Computed values

Calculations on hexagonal BiSnCu (space group P6_3mc, No. 186) (pressurized to 2 GPa) with PBEsol yield a softest optical mode frequency at q = 0 (negative if unstable) of 40.03 cm-1.
With LDA, we obtain for monoclinic YHTeSe (space group Pm, No. 6) (remark: doubtful: it includes the strain energy of another functional's geometry) a ΔH_f of -0.96 eV atom⁻¹.
Calculations on monoclinic GaIn3AsPSb2 (space group Cm, No. 8) ((001) in-plane biaxial strain of -1.5%) with HISS yield a cell volume per atom of 28.2 Å³ per atom.
Calculations on CsNaHgSe2 (space group I-4m2) (on the lattice of CsNaHgTe2) with PET-OMat-S (machine-learned potential) (remark: without LO-TO splitting) yield a highest optical phonon frequency at Γ of 186 cm-1.
Calculations on HfTi2Pt4Bi4 (space group I-42m) with PBEsol yield an electron band mass of 0.28 m_0.
Calculations on triclinic Ba2TeSe2S (space group P1, No. 1) with r²SCAN (remark: doubtful: the k-mesh, or the interpolation on it, may be too coarse) yield a hole effective mass (harmonic mean over directions) of 0.063 m_0 and a ΔH_mix relative to Ba2Se3S (P1) and Ba2Te3S (P1) of 4.204 meV per atom.
Calculations on tetragonal Bi3Sr4Rb3KAs (space group I4mm, No. 107) with Hartree-Fock+SOC yield a highest phonon frequency at q = 0 for the cell used in the calculation of 148.3 cm-1 and a ΔH_mix relative to KRb3Sr4Bi4 (I4mm) and KRb3Sr4As4 (I4mm) of 9.181 meV per atom.
Calculations on SnO2 (space group I4/m) with r²SCAN yield a ΔH_f of -1.76 eV atom⁻¹. As measured, SnO2 (rutile, P42/mnm) has a formation enthalpy of -138.8 kcal/mol.
Calculations on trigonal ZrSc2SrO6 (space group P-3m1, No. 164) with PBEsol (remark: doubtful) yield a hole effective mass (harmonic mean over directions) of 1.734 m_0.
Calculations on monoclinic SiO2 (silica) (space group P2_1/c, No. 14) with PBEsol (remark: without LO-TO splitting) yield a highest optical phonon frequency at Γ of 1189 cm-1. In the lab, SiO2 (rutile (stishovite), P42/mnm) shows a highest zone-centre phonon of 967 cm⁻¹ (Raman scattering).
Calculations on trigonal Cd2CaSb2 (space group P-3m1, No. 164) (pressurized to 4 GPa) with vdW-DF-cx yield a cell volume per atom of 26.3 Å³ per atom. Experiment gives Cd2CaSb2 (P-3m1) at ambient pressure a volume of 28.44 Å³/atom (diffraction).
With r2SCAN+rVV10, we obtain for orthorhombic Ga3In2AsSb4 (space group Imm2, No. 44) (remark: doubtful: it includes the strain energy of another functional's geometry) a ΔH_f of -0.21 eV atom⁻¹.
Calculations on orthorhombic AlGaScN3 (space group Imm2, No. 44) with PBEsol yield a hole effective mass (harmonic mean over directions) of 0.501 m_0, a Hill shear modulus of 138.3 GPa, a Young's modulus (Voigt–Reuss–Hill average) of 345.0 GPa, an isotropic Poisson ratio (VRH) of 0.247 and a polycrystalline P-wave velocity of 8.860 km/s.
Calculations on rhombohedral CsIF6 (cesium hexafluoroiodate(V)) (space group R-3, No. 148) ((10-10) in-plane biaxial strain of -1%) with vdW-DF3-opt2 yield an E_strained − E_unstrained of 0.686 meV per atom and an average in-plane stress (tensile positive) of -0.419 GPa.
Calculations on tetragonal ZnGa2In (space group P4/mmm, No. 123) with PBEsol yield a softest optical mode frequency at q = 0 (negative if unstable) of -40.79 cm-1.
Calculations on cubic W5Nb3 (space group Im-3m, No. 229) with HSE06 (remark: doubtful: it includes the strain energy of another functional's geometry) yield a ΔH_f of -0.07 eV atom⁻¹.